DFT results

HSE06 hybrid DFT predicts that the palladium titanium sulfide PdTiS$_{2}$ in P3m1, no. 156 has a calculated bandgap energy of 0.4 eV.
r2SCAN meta-GGA gives the sodium lithium hydride NaLiH$_{2}$ in R-3m, no. 166 a volume per atom of 11 Å3/atom.
r²SCAN, from the optical spectrum predicts that the strontium copper oxide Sr$_{2}$CuO$_{3}$ in Immm, no. 71 has a ħω_p (Drude) of 2.52 eV.
r2SCAN meta-GGA predicts that BaSiTeO$_{6}$ in P312, no. 149 has an E$_{form}$ of -2.3 eV/atom.
r²SCAN+rVV10 predicts that Cr$_{2}$Se$_{2}$IBr in Ama2, no. 40 has an E$_{form}$ of -0.8 eV/atom.
r²SCAN+rVV10 with independent particles and HSE06's gap, where absorption reaches 1 per μm predicts that the cesium barium arsenide CsBaAs in F-43m, no. 216 (remark: by direct transitions alone, 0.34 eV above the indirect gap) has an absorption onset (α = 1 μm⁻¹) of 1.67 eV.
r²SCAN+D4 gives Li$_{4}$(OH)$_{2}$Se in C2/m, no. 12 a crystal density of 1.95 g cm⁻³ and a decomposition energy ΔE$_{d}$ (compound minus competing phases) of 82 meV per atom.
DFT (PBEsol) predicts that Ti$_{2}$NH in P3m1, no. 156 has a logarithmic average phonon frequency ω$_{log}$ of 35.0 meV and a λ × mean-squared phonon energy of 455 meV².
r2SCAN meta-GGA gives trigonal Cu₂CeP₂ in #164 (temperature: 600, doping: 21) a two-signed thermopower at 600 K of -258 μV K⁻¹.
HSE06 hybrid DFT predicts that Li$_{5}$Si$_{3}$B$_{5}$O$_{16}$ in P-4, no. 81 has a calculated bandgap energy of 8.1 eV.
r²SCAN+rVV10 gives the bismuth molybdenum oxide Bi$_{2}$MoO$_{6}$ in Fmm2, no. 42 a calculated bandgap energy of 2.5 eV. In experiments on Bi2MoO6 (orthorhombic, Pca21), the band gap is 2.74 eV (powder, UV-vis diffuse reflectance).
isotropic Eliashberg theory in PBEsol predicts that intermetallic HfZr$_{3}$ in Pm-3m, no. 221 has an isotropic Eliashberg T$_{c}$ of 10.9 K.
r²SCAN+rVV10 predicts that low-temperature covellite (CuS) has a photon-energy span of the optically clear window above the lowest-lying plasmon mode of 0.42 eV, a photon-energy span of the hyperbolic band of 1.02 eV, a CIELAB chroma of 15, a L* value of 51, a red–green coordinate a* of -4 and a yellowness (b*) of -14.
DD-r²SCANH with spin-orbit coupling gives CuAs$_{2}$Cl in R3m, no. 160 a calculated bandgap energy of 1.3 eV.
r²SCAN+rVV10 gives Tl3PS4 in R3m a volume per atom of 25 Å3/atom. Experiment gives Tl3PS4 (Pnma) a volume of 26.53 Å³/atom (diffraction).
HSE06 hybrid DFT predicts that Li$_{2}$SbAs in P2$_{1}$/c, no. 14 has a calculated bandgap energy of 0.7 eV.
r2SCAN meta-GGA gives intermetallic BaCa$_{2}$PtAu$_{3}$ in Imm2, no. 44 a volume per atom of 26 Å3/atom.
phonons alone in PBEsol, at 300 K gives intermetallic YbHg$_{3}$ in P6$_{3}$/mmc, no. 194 an electronic mean free path ℓ at room temperature of 7.4 nm.
r2SCAN meta-GGA gives intermetallic CaPd in Cmcm, no. 63 a solar absorptance of a flat surface of 43 %, a plasmonic figure of merit −ε′/ε″ at 800 nm of 0.26, an optical reflectivity at a wavelength of 800 nm of 63 %, a visible light transmission (VLT) at 10 nm film thickness of 40 %, a polarization-dependent reflectance difference (800 nm) of 15 points and an intermediate principal plasma energy normalized to the largest of 0.83.
r²SCAN+rVV10 gives the thallium bromide TlBr in P6$_{3}$/mmc, no. 194 a magnetic moment per atom of 0.0 μ_B/atom.
r²SCAN+rVV10 predicts that As2Se3 in P-3m1 has a calculated bandgap energy of 0.7 eV. Measurements on As2Se3 (P21/c) find a band gap of 1.99 eV (an indirect gap, at 10 K, by electroabsorption, on a single crystal).
r2SCAN meta-GGA gives LiTaSiO$_{5}$ in Cc, no. 9 an E$_{form}$ of -3.0 eV/atom.
r²SCAN+rVV10 gives the lead tin fluoride Pb$_{2}$SnF$_{6}$ in P2$_{1}$/c, no. 14 a minimum optical phonon frequency at q = 0 of 22 1/cm, a highest phonon frequency at Γ with the non-analytical term correction of 441 1/cm and a minimum eigenvalue of the static dielectric tensor of 14.79.
DFT (PBEsol) predicts that the tantalum beryllium boride TaBe$_{2}$B$_{3}$ in P3m1, no. 156 has a calculated bandgap energy of 0.0 eV.